DFT results

formula; space group; system; theory; remark; result; observed
Al3NP2; P3m1; neutral Al vacancy (site 6 of 6), 48-atom cell, from the pure elements; TM; doubtful: it includes the strain energy of another functional's geometry; defect formation enthalpy ΔHf 4.87 eV; -
gamma-H4NI; -; 2D sheet, 2 layers; BEEF-vdW; -; hole conductivity effective mass (directional harmonic mean) 6.061 m_0; -
ZrTiN2; P-3m1; (10-10) surface, 9.0 Å film; HSE06; -; work function 3.74 eV; -
CaMnC2O6; R-3, rhombohedral; Bi-for-Mn substitution, 1 in 4; r²SCAN; doubtful: two programs disagree under PBEsol; total spin moment per cell 16 μB; -
KHBr2; I4/mcm, tetragonal; -; r²SCAN; -; mean atomic volume 27.7 Å3/atom; -
FePtPdNi; I-4m2, tetragonal; neutral Pt-on-Pd antisite, 32-atom cell, from the pure elements; SevenNet-0 (machine-learned potential); -; defect formation enthalpy ΔHf -0.20 eV; -
In3NP2; I-4m2, tetragonal; S-for-P substitution, 1 in 10; LDA; doubtful: it includes the strain energy of another functional's geometry; ΔE_sub -0.77 eV; -
NaO3; Imm2, orthorhombic; (110)-oriented surface, 13.4 Å film; r²SCAN; -; "average nearest-neighbor distance 1.587 angstrom; slab thickness between the outermost nuclei 11.54 angstrom; smallest interatomic separation 1.333 angstrom"; -
BaPtZn; P6_3/mmc, hexagonal; (11-20)-oriented surface, 6.6 Å film; HSE06; -; calculated bandgap 0.00 eV; -
Hf3TiSe8; P1, triclinic; -; HSE06; -; formation energy -1.25 eV per atom; -
AgCu2PS4; Pmn2_1, orthorhombic; -; GGA-PBEsol; -; mean atomic volume 17.9 Å3/atom; -
SrAu2SiTe3Se; P1, triclinic; -; HSE06; -; calculated bandgap 1.68 eV; -
Hf5TiN6; P-6m2; -; r2SCAN+SOC; -; N(E) within ~0.4 eV of EF 0.243 states/eV per atom; -
TiPtGa; P6_3/mmc, hexagonal; -; HSEsol; -; N(E) within ~0.2 eV of EF 0.352 states/eV per atom; -
V4O9Br; Cm, monoclinic; middle pair; r2SCANh; -; "calculated largest Eg near the Fermi energy 1.049 eV; calculated energy gap between occupied and unoccupied states 0.487 eV; total spin moment per cell 2 μB; maximum local spin moment 0.761 μB"; -
ZrTi2C3; I4/mmm, tetragonal; (110)-oriented surface, 6.7 Å film; HSE06; -; N(E) within ~0.2 eV of EF 0.129 states/eV per atom; -
Co3PtCu3; R3m, rhombohedral; (11-20)-oriented surface, 3.8 Å film; r²SCAN; -; work function 4.59 eV; -
Y2IrGa3; P6_3/mmc, hexagonal; -; BLYP; -; N(E) within ~0.4 eV of EF 0.549 states/eV per atom; -
Ag2MnAlS4; I-4; -; r²SCAN; -; "a 5.646 angstrom; cell parameter along the c axis 10.80 angstrom"; -
Rb2KRhCl6; P-3m1, trigonal; Te-for-Cl substitution, 1 in 18; N12; doubtful: it includes the strain energy of another functional's geometry; ΔE_sub 2.54 eV; -
CsIO3; Pmn21; (100) surface, 13.1 Å film; HSE06; -; calculated Eg^dir 4.784 eV; bulk CsIO3 (R3m): band gap 4.2 eV (powder)
Pu2SOF2; P-4m2, tetragonal; -; GGA-PBEsol; -; magnetization M 1.67 Bohr magnetons per atom; -
Mg3YCu8; P1, triclinic; neutral vacant Cu site (site 3 of 4), 36-atom cell, from the pure elements; GGA-PBEsol; -; defect formation enthalpy ΔHf 1.27 eV; -
Ba2PbCaSe3S; P1; -; HSE06; -; "crystal density 5.259 g/cm3; average nearest-neighbor distance 3.065 angstrom; a 8.882 angstrom; b lattice parameter 8.883 angstrom; cell parameter along the c axis 8.910 angstrom; Pb–neighbour distance averaged over the 6 closest atoms 3.098 angstrom"; -
Sc3InN4; Pm-3m, cubic; C-for-N substitution (next to 6 Sc), 3.12% C; GGA-PBEsol; -; "calculated largest Eg near the Fermi energy 0.402 eV; calculated energy gap between occupied and unoccupied states 0.000 eV"; -
Ti2NbCN2; I4/mmm, tetragonal; (110)-oriented surface, 8.6 Å film; LDA; -; work function 3.42 eV; -
MnVP2O8F2; P-1, triclinic; neutral vacant F site, 28-atom cell; HISS; doubtful; calculated largest Eg near the Fermi energy 2.197 eV; -
Co4PtNi15; P4/mmm, tetragonal; -; MACE-MPA-0 (machine-learned potential); -; bulk modulus 222 GPa; -
Y4RuNi3; P4/mmm, tetragonal; (110)-oriented surface, 4.7 Å film; GGA-PBEsol; -; work function 3.08 eV; -
Zr3TaSe8; C2/m, monoclinic; 2D sheet, 2 layers; HSE06+D3(BJ); -; work function 5.09 eV; -
Rb2MgMnF6; P4/mmm, tetragonal; -; GGA-PBEsol; not the ground state; bulk modulus 72 GPa; -
cubic Cs2AgFeCl6; -; neutral Ag self-interstitial, 40-atom cell, from the pure elements; r2SCAN+rVV10; not the ground state; defect formation enthalpy ΔHf 1.26 eV; -